DFT results

ordered InTe0.25Se0.25S0.5, free-standing 2D crystal, uniaxial strain of +2% in the sheet plane, transverse to the shortest primitive vector, no Poisson relaxation
functional: DFT (PBEsol)
average electron effective mass: 0.20 m_e

Al4P2AsSb (Pmm2), +0.5% uniaxial strain along [100]
functional: GFN1-xTB (tight binding)
volume per atom: 22.2 A^3/atom

ordered Hf0.25Ti0.75O2 (P-4m2), (100) in-plane biaxial strain of +1%
functional: SevenNet-0+D3(BJ) (machine-learned potential)
volume per atom: 12.3 A^3/atom

Ir5Ni3Ge4 (Pmm2), at 6 GPa
functional: DFT (PBEsol)
DOS within ~0.4 eV of E_F: 0.562 states/eV per atom

Zr6FeTe2 (zirconium iron telluride) (P-62m), (0001) in-plane biaxial strain of -1.5%
functional: DFT (PBE)
lattice constant a: 7.717 Å
lattice parameter c: 3.650 Å
D_calc: 7.573 g/cc
nearest-neighbor distance averaged over all atoms: 2.806 Å
shortest Fe–neighbor distance in the first coordination shell: 2.596 Å
longest center-to-vertex distance in the Fe coordination polyhedron: 2.596 Å
lab value: unstrained Zr6FeTe2 (P-62m): a = 7.757, c = 3.625 Å (powder XRD)

GeSi5N8 (R-3m), +1.5% biaxial strain in the (0001) plane, other dimensions held
functional: GFN1-xTB (tight binding)
calculated direct gap E_g,dir: 1.912 eV

Hf4ZrC4N (R3m)
functional: LAK
volume per atom: 12.6 A^3/atom

cubic BAs (F-43m)
functional: DFT-LDA
bulk modulus B: 147 GPa
lab value: bulk modulus 148 GPa (zinc blende)

fluorite zirconia
functional: SevenNet-l3i5 (machine-learned potential)
volume per atom: 11.4 A^3/atom
lab value: volume 10.99 Å³/atom (diffraction)

ordered W0.5Mo0.5S2, free-standing 2D crystal, both in-plane lattice constants changed by +0.75%
functional: Stillinger-Weber (force field)
strain energy per atom: 1.410 meV atom⁻¹
average in-plane stress (tensile positive): 1.049 N/m

Sn4S5Se3 (Cm), -1.5% uniaxial strain along [010]
functional: PBE+D3(BJ)
longest center-to-vertex distance in the Sn coordination polyhedron: 2.712 Å
mean transverse normal strain: 0.441 %

Co6ZrSiGe5 (P-6m2), +1.5% uniaxial strain along [1-100]
functional: DFT (PBE)
DOS within ~0.4 eV of E_F: 0.711 states/eV per atom